Computed values

cesium lithium yttrium iodide (Cs2LiYI6) [Fm-3m], ε_[110] = -1%, uniaxial / HSE (remark: doubtful) / directional harmonic mean hole mass ⟨1/m_h*⟩⁻¹: 0.895 m₀
ordered Cd0.6Zn0.4Se0.2Te0.1S0.7 [Pm] / GLLB-SC / calculated smallest valence-to-conduction band gap at the same k-point: 0.776 eV
Co2Au2TeO6 [C2/m], ε_biax = +4.5% in the (010) plane, all other strains zero / optB86b-vdW+SOC / average DOS within approximately ±0.4 eV of the Fermi level: 0.532 states/eV per atom / maximum site-projected spin moment: 2.549 Bohr magnetons / max. abs. orbital moment on a single atom: 0.232 Bohr magnetons
PdSiS2Se [C2/m] / r²SCAN+rVV10 / conduction-band effective mass: 0.46 m₀
manganese iridium oxide (MnIrO4) [P2/m], (100) plane strained biaxially by -2% / DFT-LDA / average DOS within approximately ±0.2 eV of the Fermi level: 0.533 states/eV per atom / spin polarization near the Fermi level: 39.04 % / maximum site-projected spin moment: 2.599 Bohr magnetons
Zn4O3S [I-42m], ε_[110] = -1.6%, uniaxial / GGA-PBEsol / directional harmonic mean hole mass ⟨1/m_h*⟩⁻¹: 0.381 m₀ / strain energy per atom: 1.235 meV atom⁻¹ / σ_uniaxial (tensile > 0): -1.711 GPa
Hf-Mn-Co-Sn compound HfMnCoSn [F-43m] / WC / average DOS within approximately ±0.2 eV of the Fermi level: 0.284 states/eV per atom / avg. Fermi velocity v_F: 1.601 10⁵ m/s
ordered InCuHfSe2.5S0.5 [Pm], ε_[100] = +1.5%, uniaxial / HSE / calculated smallest valence-to-conduction band gap at the same k-point: 0.952 eV
platinum nickel germanide (Pt5Ni2Ge4) [P3m1] / mBEEF (remark: doubtful: it includes the strain energy of another functional's geometry) / formation energy per atom: -0.37 eV per atom
SnHf2S5Se [P3m1] / HSE06+D3(BJ) / calculated band-gap energy: 1.27 eV
niobium hafnium platinum sulfide (NbHfPt2S8) [C2/m] / r²SCAN+rVV10 / volume per atom: 19.9 Å3/atom
BaFBr [P4/nmm], at the lattice parameters of BaFCl / GGA-PBEsol / calculated band-gap energy: 4.47 eV [measured: unstrained BaFBr (P4/nmm): optical gap = 7.6 eV (excitation spectrum threshold)]
V-Cr-Fe compound VCrFe4 [F-43m] / r²SCAN (remark: doubtful) / ρ: 6.990 g/cc / mean nearest-neighbour distance: 2.521 Å / unit cell dimension a: 6.769 Å / ⟨d⟩ from the Cr site to its 16 NNs: 2.836 Å
Pd-In compound Pd5In [Cmmm], shear strain of +1.2% between the [010] and [100] directions / PET-OMAD-S (machine-learned potential) / strain energy per atom: 0.527 meV atom⁻¹ / shear stress σ_s: 0.927 GPa
Fe-Ni compound Fe7Ni [Pmmm] / PBEsol+DMFT / calculated band-gap energy: 0.00 eV
germanium tetrahydride [P212121] / evGW@r²SCAN / calculated band-gap energy: 10.15 eV